As measured, IrAl (Pm-3m) has a formation enthalpy of -185 kJ/mol (give or take 0.018, by direct synthesis calorimetry). We ran GGA-PBE on B2 IrAl (space group Pm-3m) (remark: doubtful: it includes the strain energy of another functional's geometry) and found that its formation energy is -0.89 eV atom⁻¹.

In the lab, NbN (phase not stated) shows a formation enthalpy of -237.7 kJ/mol (298 K). When anti-NiAs-type NbN is calculated with GGA-PBE (remark: doubtful: it includes the strain energy of another functional's geometry), the formation energy is -1.32 eV atom⁻¹.

We ran DFT-LDA on Ta2MoCo intermetallic (space group Fm-3m) (remark: doubtful: it includes the strain energy of another functional's geometry) and found that its formation energy is -0.11 eV atom⁻¹.

We ran r2SCAN meta-GGA on SnGe3O8 (space group Pmmm) (remark: doubtful: it includes the strain energy of another functional's geometry) and found that its formation energy is -1.82 eV atom⁻¹.